Al8Ti (No. 139), (110) surface, t_film = 12.2 Å / SevenNet-l3i5 (machine-learned potential) / surface energy 0.84 J/m2
CdTe (No. 61) / HSE06 / volume 37.3 Å³/atom; vs experiment: CdTe (F-43m): volume = 34.01 Å³/atom (diffraction)